DFT results

We ran DFT-HSE06 on CaSc2O4 (Pnma) and found that its calculated band gap is 5.22 eV.
Experimentally, unstrained InSb (zinc blende, F-43m) has a band gap of 0.24 eV. We ran DFT-r2SCAN on InSb (R3m) (on the lattice of BiSb) and found that its calculated band gap is 0.00 eV.
When BaPtTeS6 (P-31c) is calculated with SCAN0, the calculated band gap is 2.44 eV.
We ran DFT-HSE06 on Zr2AuAg3K4S8 (#5) (+1.6% [001] uniaxial strain, lateral dimensions fixed) and found that its calculated band gap is 2.59 eV.
When Ti2Ru6C (Fm-3m) is calculated with DFT (LDA), the calculated band gap is 0.00 eV.
When Hf3Si3N8 (#5) (+0.5% equibiaxial strain in (001)) is calculated with HSE06@PBE, the calculated band gap is 3.10 eV.
When ordered Ge0.5Si2.5N4 (#216) is calculated with GLLB-SC, the calculated band gap is 5.74 eV.
When SnZnSCl2 (#63) ([001] axis strained uniaxially by -1.6%) is calculated with DFT-HSE06, the calculated band gap is 3.09 eV.
When ordered Sn0.5Si0.5O2 (#216) is calculated with GW (G0W0@HSE06), the calculated band gap is 7.07 eV.
We ran M11 on GaCd2CuS4 (#31) and found that its calculated band gap is 6.88 eV.
When AgBaN (#15) is calculated with DFT-HSE06, the calculated band gap is 1.20 eV.
When GaAgS2 (I-42d) is measured, the band gap is 2.7 eV (300 K, thermal gap). When chalcopyrite GaAgS2 is calculated with HSEsol, the calculated band gap is 2.13 eV.
We ran DFT-r2SCAN on MoZr2Ge2 (#127) (+3% equibiaxial strain in (100)) and found that its calculated band gap is 0.00 eV.
When NiMn5 (#38) (+3% [010] uniaxial strain, lateral dimensions fixed) is calculated with DFT-PBEsol, the calculated band gap is 0.00 eV.
We ran DFT-HSE06 on GaSrSiH (#156) (ε_biax = +2.4% in the (10-10) plane, all other strains zero) and found that its calculated band gap is 0.93 eV.
We ran HISS on HfCo2NiO6 (#146) (ε_biax = +2.4% in the (0001) plane, all other strains zero) and found that its calculated band gap is 3.57 eV.